DFT results

Within r2SCAN+rVV10, IrNi11Ta6Te12 in Cm, No. 8 is found to have a volume of 20.0 Å³/atom.
Within r2SCAN+U, CrNiO4Rh in Imma, No. 74 is found to have a volume of 10.6 Å³/atom.
Cu5MgO8 in I-4m2, No. 119 was studied in r2SCAN+U, where its volume equals 10.1 Å³/atom.
Within r2SCAN+U, MoNiO3 in R3c, No. 161 is found to have a volume of 10.8 Å³/atom.
Within r²SCAN, TlRuO4 in P2 is found to have a volume of 12.9 Å³/atom.
Within r²SCAN, Pt5Tm in F-43m, No. 216 is found to have a volume of 17.1 Å³/atom.
MgSe4V2 in C2/m, No. 12 was studied in r2SCAN+rVV10, where its volume equals 20.5 Å³/atom.
Within r²SCAN, Co3O7Pd2 in P3, No. 143 is found to have a volume of 9.7 Å³/atom.
As measured, CrN (Fm-3m) has a volume of 8.92 Å³/atom (diffraction). Within r²SCAN, CrN in P-6m2 is found to have a volume of 8.5 Å³/atom.
Within r²SCAN, N2OSr4 in Cmc21, No. 36 is found to have a volume of 20.0 Å³/atom.
Ag2O2Te in P321, No. 150 was studied in r2SCAN+rVV10, where its volume equals 19.8 Å³/atom.
Cu2FeSc2O6 in P2/m was studied in r2SCAN+U, where its volume equals 11.9 Å³/atom.